compound & symmetry & case & method & remark & result & lab value \\
\hline
M-niobium pentoxide & I4/mmm, No. 139 & - & hybrid DFT (HSE06) & - & mean electron mass 0.51 m_e & Nb2O5 (α): electron mass = 4 m_e (oxygen-deficient, n-type, Seebeck effect) \\
tetragonal Cr-Ni-Al compound CrNi6Al & P4/mmm, No. 123 & in the CrNi6Sn lattice & DFT-PBEsol & - & mean distance to the nearest neighbour 2.506 Å; mean distance from the Al site to its 12 nearest neighbours 2.562 Å & - \\
Pb3SnS4 & C2/c & - & DFT (LDA) & doubtful: it includes the strain energy of another functional's geometry & energy relative to the C2/m order with 42% unlike pairs -0.237 meV/atom & - \\
D03 trimanganese silicide & - & biaxial ε∥ = -0.5%, (001) plane & DFT-PBEsol & doubtful & volume 11 Å³/atom & unstrained Mn3Si (Fm-3m): volume = 11.67 Å³/atom (diffraction) \\
hexagonal Al (aluminum) & P6/mmm, No. 191 & - & DFT-PBEsol & doubtful & mean Fermi velocity 13.83 10⁵ m/s & - \\
rhombohedral Ni-Zn-Cu compound NiZn2Cu4 & R3m, No. 160 & - & DFT-PBEsol & - & density of states within about 0.2 eV of the Fermi level 0.443 states/eV per atom & - \\
monoclinic zirconium titanium platinum silicide ZrTi2PtSi4 & Pm, No. 6 & biaxial ε∥ = -0.8%, (001) plane & DFT-PBEsol & - & calculated band gap 0.0 eV & - \\
cubic CO2 (carbon dioxide) & Pa-3, No. 205 & P = 1 GPa & r2SCAN+D3(BJ) & - & calculated band gap 7.7 eV & - \\
Ba2ZrS2Te2 & I4/mmm & -3% uniaxial strain along [001] & hybrid DFT (HSE06) & - & volume 31 Å³/atom & - \\
orthorhombic gold indium antimonide Au3InSb2 & Cmcm, No. 63 & - & SCAN & - & calculated band gap 0.0 eV & - \\
NiS2 & P63mc & -3.6% uniaxial strain along [11-20] & PBEsol+DMFT & - & largest lasting moment of a d shell in the paramagnet 0.045 μB; largest instantaneous moment of a d shell 1.110 μB; mass enhancement of the quasiparticles 1.096 & - \\
monoclinic C4H9PO4S & Pc, No. 7 & - & HSE06+D3 & - & calculated band gap 5.4 eV & - \\
rhombohedral Mn-Co-Ni compound Mn5CoNi & R3m, No. 160 & biaxial ε∥ = -2%, (0001) plane & PET-OMAD-S (machine-learned potential) & - & energy relative to the unstrained cell 14.93 meV/atom; mean in-plane stress, positive in tension -12.29 GPa & - \\
cubic Ni-Ag-Pb compound Ni2AgPb & Fm-3m, No. 225 & - & MVS & - & density of states within about 0.4 eV of the Fermi level 0.580 states/eV per atom & - \\
trigonal Li-Lu-Bi compound Li3LuBi2 & P-3m1, No. 164 & - & DFT (LDA) & - & density of states within about 0.2 eV of the Fermi level 0.100 states/eV per atom & - \\
trigonal Ba3N2 (barium nitride) & P-3m1, No. 164 & - & DFT (r2SCAN) & - & density 4.772 g/cm³; mean distance to the nearest neighbour 2.681 Å; lattice constant a 3.989 Å; lattice constant c 11.11 Å; mean distance from the Ba site to its first shell of neighbours 2.785 Å & Ba3N2 (phase not stated): density = 4.78 g/cm³ (298 K) \\
trigonal indium cadmium titanium chloride InCdTiCl6 & P312, No. 149 & - & PBEsol+U+SOC & - & largest spin moment on one atom 0.831 μB; largest orbital moment on one atom, in size 0.031 μB & - \\
A15 SnV3 & Pm-3n, No. 223 & - & r2SCAN+SOC & - & density of states within about 0.2 eV of the Fermi level 1.425 states/eV per atom & - \\
orthorhombic ClCr2ISe2 & Pmm2, No. 25 & biaxial ε∥ = +2%, (001) plane & hybrid DFT (HSE06) & - & net moment 1.0 μB/atom & - \\
Ti2PdNiSi4 & Pm & - & DFT (r2SCAN) & - & reflectance at 589 nm 52.19 %; refractive index at 589 nm 3.552; extinction coefficient at 589 nm 2.999; refractive index at 193 nm 1.656; extinction coefficient at 193 nm 2.640 & - \\
rhombohedral vanadium aluminum molybdenum carbide VAl2Mo2C5 & R3m, No. 160 & - & DFT-PBEsol & - & density of states within about 0.2 eV of the Fermi level 0.402 states/eV per atom & - \\
trigonal ordered Sn0.5Ge0.125Si0.375 & P3m1, No. 156 & P = 1 GPa & DFT-PBEsol & - & density of states within about 0.2 eV of the Fermi level 0.282 states/eV per atom & - \\
monoclinic calcium tin oxide CaSn2O5 & C2/c, No. 15 & - & hybrid DFT (HSE06) & - & volume 14 Å³/atom & - \\
antifluorite dimagnesium carbide & - & under uniaxial strain of -1% in the [111] direction & DFT (r2SCAN) & - & volume 13 Å³/atom & - \\
tetragonal lead zirconium oxide Pb4Zr3O10 & I4/mmm, No. 139 & in the Ba4Zr3O10 lattice & hybrid DFT (HSE06) & - & calculated smallest direct gap 3.113 eV & - \\
orthorhombic Ni-Rh-Al compound NiRhAl4 & Cmmm, No. 65 & - & mBEEF & doubtful: it includes the strain energy of another functional's geometry & energy of formation -0.7 eV/atom & - \\
tetragonal Hf-Zr-Pd-In compound HfZrPd12In2 & I4/mmm, No. 139 & - & DFT (r2SCAN) & - & lattice constant a 5.654 Å; lattice constant c 15.96 Å; density 11.56 g/cm³; mean distance to the nearest neighbour 2.806 Å & - \\
hexagonal barium cobalt hydride BaCo2H6 & P6/mmm, No. 191 & - & DFT (r2SCAN) & - & net moment 0.3 μB/atom & - \\
tetragonal Pt-Ag-Au compound Pt6AgAu & P4/mmm, No. 123 & biaxial ε∥ = -3%, (001) plane & r2SCAN-L & doubtful & energy relative to the unstrained cell 19.16 meV/atom & - \\
tetragonal cesium potassium calcium antimonide CsKCa2Sb2 & P4mm, No. 99 & - & hybrid DFT (HSE06) & - & onset of strong absorption (10 per μm) 2.640 eV; reflectance at 589 nm 23.24 %; refractive index at 589 nm 2.861; extinction coefficient at 589 nm 0.001; refractive index at 193 nm 0.825; extinction coefficient at 193 nm 1.196 & - \\
ε-Cu3Sn & Pmmn, No. 59 & under uniaxial strain of +2.4% in the [010] direction & TPSS & - & density of states within about 0.2 eV of the Fermi level 0.260 states/eV per atom & - \\
monoclinic K2Se5 (potassium pentaselenide) & C2/m, No. 12 & P = 1 GPa & DFT (r2SCAN) & - & mean electron mass 0.39 m_e & - \\